compound, space group, case, functional, remark, theoretical E_g^dir [eV], experiment
Cd3S2Se, Cm, -0.75% biaxial strain in the (100) plane, HSE06@PBE, -, 1.773, -
HfSnO4, P4/nbm, -, DFT-HSE06, -, 4.727, -
monoclinic ordered WS0.5Se1.5, C2/m, +1% isotropic strain within the (100) plane, vdW-DF-cx, -, 1.483, -
open-framework Si (Si24), Cmcm, -, HSE06@PBE, -, 1.114, "smallest direct gap = 1.39 eV (powder, optical absorption edge)"
tetragonal GeZr2SiO8, I-4, -, PBE0@PBE, -, 7.111, -
tetragonal ordered W0.75Mo0.25O3, P4/mmm, +2.4% isotropic strain within the (110) plane, RPBE, doubtful: the gap is so narrow that the bands may be crossed or inverted, 0.205, -
monoclinic ZrPtS4, P2/m, uniaxial strain ε = +1% along [001], PBE0@PBE, -, 2.182, -
monoclinic ZrSi2O6, C2, fixed GeSi2O6 cell, DFT-HSE06, -, 7.050, -